Simulation summary

crystal	space group	case	functional	remark	result	lab value
Al3BN2P2	P-4m2	ε_biax = +1.6% in the (001) plane	PET-OMat-S+D3(BJ) (machine-learned potential)	-	energy relative to the unstrained cell 3.896 meV/atom; mean in-plane stress, positive in tension 3.003 GPa	-
Rb2MnBr4	I4/mmm	-	DFT-PBEsol	not the ground state	lowest optical phonon at the zone centre (negative if imaginary) 39.42 cm⁻¹	-
Li2MgZnAs2	P-4m2	-	DFT-r2SCAN	-	lowest optical phonon at the zone centre (negative if imaginary) 107.2 cm⁻¹	-
Na2TlPS4	I-42m	-	BEEF-vdW	-	volume 26.1 Å³ per atom	-
B2S3	Cmc2_1	+1% uniaxial deformation along [100], cell otherwise fixed	DFT-r2SCAN	-	energy relative to the unstrained cell 0.798 meV/atom; uniaxial stress, positive in tension 1.759 GPa	-
BaSr2ZnSi2O8	P-3m1	ε_biax = -1.5% in the (11-20) plane	DFT-r2SCAN	without LO-TO splitting	highest zone-center phonon 1035 cm⁻¹	-
Cd2SnSiAs4	I-4	-	DFT-PBEsol	-	volume 25.7 Å³ per atom	-
BaGeTeO6	P-6c2	-	DFT (LDA)	-	mean electronic relative permittivity 3.467; long-wavelength refractive index (mean over directions) 1.862; birefringence (extraordinary less ordinary index) -0.115	-
TlScCdF6	P312	-	mBEEF	-	calculated band gap 4.87 eV	-
VPd2Ni2	C2/m	-	DFT-r2SCAN	-	density of states within about 0.2 eV of the Fermi level 1.119 states/eV per atom	-
RbInS2	I4/mcm	-	DFT-PBEsol	without LO-TO splitting	highest zone-center phonon 330 cm⁻¹	-
MgCN2	P63/mmc	+4.5% shear strain between [1-100] and [0001]	GW (G0W0 from PBEsol)	-	calculated smallest direct gap 6.271 eV	-
MgGeN2	P3m1	-3% uniaxial strain along [0001], other dimensions held	DFT-HSE06	-	calculated smallest direct gap 1.573 eV	MgGeN2 (Pna21): band gap = 4.28 eV (film, optical transmittance)
Na2InI3	Immm	-	DFT (LDA)	doubtful	electron effective mass 0.35 electron masses	-
Li3Au3HF5	Cm	-	DFT-r2SCAN	doubtful: the cell and its end members may not have kept one structure	energy of mixing from LiAuH2 and LiAuF2 in the R-3m structure -54.05 meV/atom	-
KHSe	Ama2	-	DFT-PBEsol	-	electron effective mass 0.45 electron masses	-
La2Rh	P-3m1	-	DFT-PBEsol	-	phonon-limited resistivity at 300 K 55.6 μΩ cm	-
Au2Mg3	R-3m	on the lattice of Au2Ag3	DFT-PBEsol	-	density of states within about 0.2 eV of the Fermi level 0.319 states/eV per atom	-
Zr3Ti3Ge2As	P-62m	-	DFT-PBEsol	without LO-TO splitting	highest zone-center phonon 314 cm⁻¹	-
MgFe2SiP	I4mm	on the lattice of CdFe2SiP	DFT-r2SCAN	-	mean distance to the nearest neighbour 2.355 Å; mean distance from the Mg site to its 18 nearest neighbours 3.015 Å	-
TaVSn2	I4mm	2 GPa	DFT-PBEsol	-	lowest optical phonon at the zone centre (negative if imaginary) 69.49 cm⁻¹	-
Ni2Ag2SnSb	P4mm	same cell size and shape as Ag2Au2SnSb	DFT-HSE06	-	calculated band gap 0.00 eV	-
TaZrMn4	F-43m	same cell size and shape as HfZrMn4	AM05	-	magnetic moment 0.52 μB per atom	-
Nb6IrNi	Pm-3	-	MACE-MPA-0 (machine-learned potential)	-	volume 16.9 Å³ per atom	-